First-principles data

## CdZn₃Se₄ (I-42m)
HSE06 hybrid DFT results
calculated minimum direct band gap: 2.065 eV
experimental value: CdZn3Se4 (alloy, F-43m): band gap 2.46 eV (film, 15 K, photoluminescence)

## Mg4ZnHgAs4 (P3m1), -3% uniaxial strain along [0001]
HSEsol results
calculated minimum direct band gap: 0.765 eV
median energy of optical excitations: 3.709 eV